Computed values

DFT (PBE) run on Pd3Fe (#221), constrained to the Ni3Fe lattice finished: net spin moment = 0.94 μB per atom; vs lab value: unstrained Pd3Fe (Cu3Au type, Pm-3m): saturation moment per atom = 1.1 μB (polycrystal, atomically ordered, extrapolated to 0 K, magnetisation)
DFT (PBEsol) run on In2GaTe2Se (#156), -4.5% equibiaxial strain in (0001) finished: volume per atom = 25.1 Å3/atom
DFT (PBE) run on Hf4PtSi3 (#6), +1.5% equibiaxial strain in (001) finished: volume per atom = 18.2 Å3/atom
PET-MAD-S 1.6+D3(BJ) (machine-learned potential) run on ordered In0.5Ga0.25Al0.25As (#8) finished: volume per atom = 25.1 Å3/atom
HSE06@PBE run on GeSn2N4 (#6) finished: computed min. direct gap = 1.421 eV
DFT (PBEsol) run on Li2PbSiO4 (P3121) finished: harmonic mean of the directional hole effective masses = 1.088 m_0
DFT (PBE) run on Na2CuInP2 (#115) finished: softest optical mode frequency at q = 0 (negative if unstable) = 44.66 cm-1
PET-OMat-S (machine-learned potential) run on ordered BaZr0.5Ti0.5S3 (#164) finished: volume per atom = 24.9 Å3/atom
PBE+U run on NaFeBO3 (#15) finished: volume per atom = 10.9 Å3/atom
r2SCAN+SOC run on TiTa2NbN4 (#160) (remark: doubtful: it includes the strain energy of another functional's geometry) finished: ΔEf = -1.26 eV/atom
DFT-LDA run on HfPtSi (#216) finished: bulk modulus B0 = 185 GPa
HSEsol run on manganese(II) chloride (#12) finished: computed bandgap = 4.86 eV
PET-OMat-S (machine-learned potential) run on GaAl2PAs2 (#156), +1% equibiaxial strain in (0001) finished: elastic strain energy = 2.197 meV per atom, ⟨σ∥⟩ (tension positive) = 1.539 GPa
SCAN run on half-Heusler MnPdSb, (001)-layered antiferromagnetic order finished: electronic density of states near the Fermi level (within about 0.4 eV) = 0.390 states/eV per atom, largest local magnetic moment (spin contribution) = 4.250 μB; vs lab value: MnPdSb (half-Heusler, F-43m): ordered moment = 3.95 μB (for Mn, spin moment only, XMCD sum rules)
DFT (PBEsol) run on Mg2ZnO3 (#164), +1.5% biaxial strain parallel to (0001), zero out-of-plane strain finished: avg. NN distance rNN = 2.128 Å, shortest Mg–X distance (X in the first shell) = 2.119 Å, distance from magnesium to the furthest atom in its first coordination sphere = 2.136 Å
DFT (PBEsol) run on W2IrPt (#25) finished: volume per atom = 14.9 Å3/atom
DFT (PBEsol) run on SnGeSi (#156) (remark: doubtful: it includes the strain energy of another functional's geometry) finished: ΔEf = 0.12 eV/atom
PBE+SOC run on SnGeS2 (P21/m) (remark: doubtful: it includes the strain energy of another functional's geometry) finished: ΔEf = -0.37 eV/atom
PET-OMat-S (machine-learned potential) run on Sc2AlN3 (I4/mmm) finished: volume per atom = 10.7 Å3/atom
GFN1-xTB (tight binding) run on c-silicon finished: modulus of rigidity (Hill average) = 46.84 GPa, Young's modulus (Voigt–Reuss–Hill average) = 118.5 GPa, elastic constant C11 = 129.1 GPa, elastic constant C12 = 61.46 GPa, elastic constant C44 = 58.24 GPa, Poisson's ratio from the Hill-averaged bulk and shear moduli = 0.265; vs lab value: shear modulus = 65 GPa, Young's modulus = 165 GPa (bulk), C11 = 165.6 GPa (cubic, single crystal), C12 = 63.9 GPa (diamond, single crystal, pure), C44 = 79.6 GPa (cubic, single crystal, 298 K), Poisson's ratio = 0.22 (298 K)
rigid-ion Morse (force field) run on ordered Ba0.5Sr0.5TiO3 (#225), -4.5% uniaxial deformation along [111] finished: elastic strain energy = 25.39 meV per atom, applied uniaxial stress (σ > 0 for tension) = -14.59 GPa
DFT (PBE) run on LiAuO (#70), -2.25% uniaxial deformation along [100] finished: volume per atom = 13.3 Å3/atom
DFT (PBEsol) run on NbW2S6, 2D sheet finished: work function φ = 5.79 eV
MACE-MPA-0 (machine-learned potential) run on Hf2TaC3 (#12), C2/m-ordered, unlike-pair fraction 44% finished: energy difference ΔE with respect to the C2/m arrangement having 50% dissimilar-atom pairs = -9.792 meV per atom
DFT (PBE) run on Cs2ZrWCl6 (#164) finished: ΔEf = -1.37 eV/atom
DFT (PBE) run on ordered Si0.375Ge0.625 (#8) finished: computed min. direct gap = 0.184 eV
DFT (PBEsol) run on Mn2FePtPd4 (#25) (remark: not the ground state) finished: density = 11.54 g/cm³, avg. NN distance rNN = 2.659 Å, cell parameter a = 3.902 Å, b = 3.910 Å, unit-cell edge length c = 7.416 Å, mean distance between the palladium site and the 12 closest atoms = 2.726 Å
r2SCAN meta-GGA run on tantalum tetratelluride (#124) (remark: doubtful: differences from other cells or methods may come from unequal k-meshes, smearings or other settings) finished: modulus of rigidity (Hill average) = 23.45 GPa, Young's modulus (Voigt–Reuss–Hill average) = 58.32 GPa, elastic constant C11 = 83.04 GPa, elastic constant C12 = 18.37 GPa, elastic constant C13 = 9.71 GPa, elastic constant C33 = 99.52 GPa
DFT-LDA run on SnTe2 (Fd-3m), +3% biaxial strain in the (001) plane finished: volume per atom = 30.2 Å3/atom
DFT (PBE) run on barium titanium sulfide (#160) (remark: without LO-TO splitting) finished: highest Γ-point phonon frequency = 334 cm-1; vs lab value: BaTiS3 (hexagonal room-temperature phase, P63cm): highest zone-centre phonon = 385 cm⁻¹ (300 K, polarized Raman)
HSE06 hybrid DFT run on ordered W0.5Mo0.5O2 (#187), -0.5% uniaxial deformation along [1-100] finished: computed bandgap = 1.01 eV
DFT (PBEsol) run on GeSiO4 (P21), +1.6% biaxial strain in the (001) plane finished: elastic strain energy = 0.515 meV per atom, ⟨σ∥⟩ (tension positive) = 0.704 GPa